{"compound": "D4-ordered AgSbTe2", "method": "r²SCAN", "ΔH_f [eV per atom]": -0.10, "expt.": "AgSbTe2 (Fm-3m): formation enthalpy -44.5 kJ/mol (298 K, EMF)"}
{"compound": "ThGeO4", "space_group": "I41/amd", "method": "r²SCAN", "calculated E_g^dir [eV]": 4.80}
{"compound": "Cs6HgP2Te", "space_group": "R-3m", "method": "GGA-PBE", "calculated E_g^dir [eV]": 1.19}
{"compound": "Ba2Fe2O5", "space_group": "R-3m", "method": "r²SCAN", "largest atomic magnetic moment [μB]": 3.39, "spontaneous magnetization [T]": 0.00, "FM stabilisation energy against the most favourable competing order [meV per magnetic atom]": -366, "expt.": "BaFeO2.5 (monoclinic vacancy-ordered perovskite, P21/c): ordered moment 4.2 μB (for Fe, 300 K, neutron powder diffraction)"}